First-principles data

Formula  Space group  System  Functional  Remark  Result  experiment
intermetallic WRhCoCu  F-43m  -  DFT (r2SCAN)  -  density of states within about 0.2 eV of the Fermi energy 0.618 states/eV per atom; average Fermi velocity 2.493 10⁵ m/s; spin polarisation near the Fermi level 69.56 %  -
Li2GaAlO4 (lithium gallium aluminum oxide)  Pmn2_1  -  PET-OMat-S (machine-learned potential)  -  frequency of the lowest Γ-point optical mode (negative values denote imaginary frequencies) 125.3 1/cm  -
Pb5Si4C3  Pm  at 0.5 GPa  hybrid DFT (HSE06)  -  calculated band-gap energy 0.00 eV  -
Mn16SnGe (manganese tin germanide)  C2/m  -  hybrid DFT (HSE06)  -  mean atomic volume 11.0 A^3/atom  -
AgPbOBr  P4/nmm  pressure: 4 GPa  DD-RSH-CAM  -  calculated smallest direct gap 2.212 eV  -
Zr3Te2 (zirconium telluride)  I4/mmm  biaxial ε∥ = +1.5%, (001) plane  r2SCAN+D3(BJ)  -  strain perpendicular to the (001) plane -1.009 %  -
ZnGaSiN3  Cc  -  MACE-MPA-0 (machine-learned potential)  -  formation energy from the elements -0.73 eV atom⁻¹  -
Fe2CoNi  P4/mmm  -  r2SCAN+SOC  -  calculated band-gap energy 0.00 eV  -
ZnCu7  Fm-3m  -  DFT (LDA)  -  density of states within about 0.2 eV of the Fermi energy 0.299 states/eV per atom  -
ScCu4P2 (scandium copper phosphide)  P4_2/mnm  -  PET-OMat-S (machine-learned potential)  -  mean atomic volume 13.4 A^3/atom  -
BaSrCa2Bi2O  I4mm  -  DFT (r2SCAN)  -  unit-cell parameter a 4.899 Å; lattice constant c 17.69 Å; density ρ 5.779 g/cm3; mean distance to the closest neighbouring atom 2.840 Å  -
Na4MgSi2Se6  C2  -2% axial strain in the [100] direction  DFT-PBEsol  doubtful  CBM effective mass 0.73 m_e  -
C4H6N4O3S2  P-1  biaxial ε∥ = -1.5%, (100) plane  r2SCAN+D3(BJ)  doubtful  CBM effective mass 3.36 m_e  -
Fe3As (iron arsenide)  Pm-3n  -  hybrid DFT (HSE06)  -  density of states within about 0.2 eV of the Fermi energy 0.172 states/eV per atom; spin polarisation near the Fermi level -71.74 %; maximum spin magnetic moment on a single atom 3.151 Bohr magnetons; total energy with respect to the Pm-3m structure 36.21 meV per atom  -
C22H8S6  P-1  -  r2SCAN+D3(BJ)  doubtful  CBM effective mass 8.57 m_e  -
tantalum(V) nitride  Cmcm  +6.75% [001]/[010] shear strain  DFT-PBEsol  -  calculated band-gap energy 1.12 eV  -
C10H8BCl2N2  P-1  -  BEEF-vdW  -  formation energy from the elements -0.21 eV atom⁻¹  -
Mg2Cd2S3Se  R3m  -  DFT-PBEsol  -  aggregate shear-wave velocity VS 2.123 km s⁻¹; Debye temperature derived from elastic moduli 245.1 K  -
Al2B6N5P3  P3m1  -2% axial strain in the [1-100] direction  GFN1-xTB (tight binding)  doubtful: the gap is so narrow that the bands may be crossed or inverted  calculated smallest direct gap 0.043 eV  -
Ba3SrPd2O6 (barium strontium palladium oxide)  C2  -  DFT (r2SCAN)  -  mean atomic volume 16.9 A^3/atom  -
stillwellite-type strontium borophosphate  P3_221  -  DFT (r2SCAN)  -  density ρ 3.747 g/cm3; mean distance to the closest neighbouring atom 1.611 Å; unit-cell parameter a 6.860 Å; lattice constant c 6.830 Å; average distance from the Sr site to its 10 nearest neighbors 2.713 Å  density 3.77 g/cm³ (trigonal, experimental density), a = 6.885, c = 6.87 Å (diffraction)
Cu3SbTe4  I-42m  -  DFT (r2SCAN)  -  mean atomic volume 27.9 A^3/atom  -
ZrPt2SSe5  P3m1  -  rev-vdW-DF2  -  density of states within about 0.2 eV of the Fermi energy 0.119 states/eV per atom  -
MgCd3Te4 (magnesium cadmium telluride)  P-4m2  -  DFT (r2SCAN)  -  hole effective mass (harmonic mean over directions) 0.276 m_e; arithmetic mean of the Voigt and Reuss shear moduli 13.98 GPa; Hill-averaged Young's modulus 37.56 GPa; elastic tensor component C11 62.68 GPa; elastic tensor component C12 23.26 GPa  -